r2SCAN run on ScLaSe3 (space group Pnma) finished: ΔE_f = -2.2 eV atom⁻¹
r²SCAN+rVV10 run on NaCl-type TlBr finished: magnetic moment = 0.0 μB per atom
r²SCAN+D4 run on SbF5 (space group C2/m) finished: atomic volume = 14 Å3/atom
r2SCAN run on NaLaEuH6 (space group P3) finished: magnetic moment = 0.8 μB per atom
HSE06 with spin-orbit coupling run on CaLiN (space group Pnma) finished: calculated band-gap energy = 2.4 eV
r2SCAN run on GaNi3Zn2O8 (space group C2/m) finished: density = 6.05 g/cc, ΔE vs. competing phases = 13 meV per atom, cohesive energy = 4.48 eV atom⁻¹, density of states at the Fermi level = 0.33 per eV per atom
DD-r²SCANH with spin-orbit coupling run on Cu2CaS2 (space group I41/amd) finished: E_g^dir − E_g (DD-r2SCANH) = 0.00 eV
HSEsol run on MgLi2Cl4 (space group I-42m) finished: atomic volume = 24 Å3/atom
HSE06 run on CdPbO3 (space group R-3) finished: calculated band-gap energy = 1.2 eV
r²SCAN+U run on CrBeF6 (space group C2) finished: density = 2.80 g/cc
r²SCAN+U run on CrO(OH) (space group Pmn21) finished: incompressibility = 182 GPa; vs experiment: bulk modulus = 191 GPa (300 K, synchrotron X-ray diffraction to 6.2 GPa)
r2SCAN run on ScLi3Br6 (space group C2/m) finished: incompressibility = 18 GPa
r2SCAN run on Li2SiAs2 (space group P212121) finished: density = 3.32 g/cc, cohesive energy = 3.25 eV atom⁻¹
r2SCAN run on Ba2CaCu2HgO6 (space group P4/mmm) finished: ΔE_f = -1.9 eV atom⁻¹
PBE0 run on BeBaF4 (space group Pnma) finished: atomic volume = 14 Å3/atom; vs experiment: volume = 13.59 Å³/atom (diffraction)
r²SCAN+U run on Fe3CsO6 (space group P312) finished: atomic volume = 16 Å3/atom